Computed values

Compound & Space group & Functional & Result & experimental value \\
\hline
RbCaF3 & Pm-3m & r2SCANh & computed band-gap energy 8.46 eV & band gap 10.8 eV (perovskite, impurity luminescence excitation spectrum) \\
cubic CaZrO$_3$ & No. 221 & MACE-MPA-0 (a learned potential that was trained on PBE), at its own relaxed structure and not DFT's & average volume per atom 14.4 Å³/atom & volume 12.99 Å³/atom (diffraction) \\